A (100)-oriented surface of TiNbP2 (Imm2, no. 44) (6.6 Å thick film) was studied in rev-vdW-DF2 (remark: doubtful: it includes the strain energy of another functional's geometry), where its surface energy per unit area equals 2.6 J m⁻².
Within PBE+D4, a nanosheet of InGaSe3 (R3m, no. 160) (1L) is found to have a formation energy of -0.4 eV atom⁻¹.
Experimentally, the (110) surface of GaSb (F-43m) has an ionisation energy of 4.91 eV ((110) face). Within DFT (PBE), the (110) surface of zinc-blende GaSb (F-43m) (17.6 Å film) is found to have an IP of 4.5 eV.
Neutral Vac_Si (site 3 of 8) in ordered Ge0.0625Si0.9375 (Amm2, no. 38) (germanium-rich, 32 atoms/cell) was studied in AM05 (remark: doubtful: it includes the strain energy of another functional's geometry), where its ΔEf equals 3.2 eV.
Within DFT (PBEsol), neutral Te_S (site 1 of 2) in ordered CdS0.5Te0.5 (R3m, no. 160) (supercell of 32 atoms) is found to have an average outward breathing displacement of the defect's nearest neighbours of 0.196 Å and a maximum host-atom displacement of 0.327 Å.
A (11-20)-oriented surface of In2AlP2As (P3m1, no. 156) (6.2 Å thick film) was studied in DFT (PBE), where its IP equals 5.3 eV.
A (110)-oriented surface of HfPdBi (I4mm, no. 107) (7.2 Å thick film) was studied in DFT (PBEsol), where its average DOS within approximately ±0.2 eV of the Fermi level equals 0.972 states/eV per atom.
A neutral N-on-C antisite (site 2 of 2) in Hf4C3N (R-3m) (32-atom cell, from the pure elements) was studied in PET-OMAD-S (machine-learned potential), where its ΔEf equals -2.3 eV.